First-principles data

HSE06+D3 predicts that CB4Cl6O (R3m) (at 4 GPa) has a V/N of 17.9 Å^3/atom. When CB4Cl6O (R3m) at ambient pressure is measured, the volume is 22.69 Å³/atom (292 K, diffraction).

DFT (r2SCAN) gives Mo₇Rh₆ (No. 166) a V/N of 15.0 Å^3/atom.

DFT (r2SCAN) predicts that PtNi₇Ge₄ (No. 164) has a V/N of 12.0 Å^3/atom.

DFT (PBEsol) predicts that ordered PbS₀.₂₅Se₀.₅Te₀.₂₅ (No. 12) (-1.5% equibiaxial strain in (001)) has a V/N of 28.3 Å^3/atom.

PET-OMat-S (machine-learned potential) predicts that ordered Mg₀.₅Hg₀.₂₅Zn₀.₂₅Se₀.₂₅Te₀.₇₅ (No. 6) has a V/N of 31.9 Å^3/atom.

DFT (PBEsol) gives Ba2BiPO2Te3 (Cm) a V/N of 27.4 Å^3/atom.

DFT (r2SCAN) predicts that Y₂Ir₆B (No. 225) (+1% equibiaxial strain in (001)) has a V/N of 15.5 Å^3/atom.

DFT (LDA) gives C₁₂H₁₄Cl₂N₂O₈ (No. 2) a V/N of 9.3 Å^3/atom. In the lab, it shows a volume of 10.17 Å³/atom (120 K, diffraction).

MACE-MPA-0+D3(BJ) (machine-learned potential) predicts that ScAlO₃ (No. 167) has a V/N of 9.4 Å^3/atom. In the lab, ScAlO3 (Pnma) shows a volume of 9.30 Å³/atom (293 K, diffraction).

MACE-MPA-0 (machine-learned potential) gives Ta₅Os (No. 65) a V/N of 17.4 Å^3/atom.

DFT (PBEsol) predicts that MgCu2SiTe4 (Amm2) has a V/N of 27.4 Å^3/atom.

HSE12s predicts that CrBiS₂ (No. 12) has a V/N of 21.8 Å^3/atom.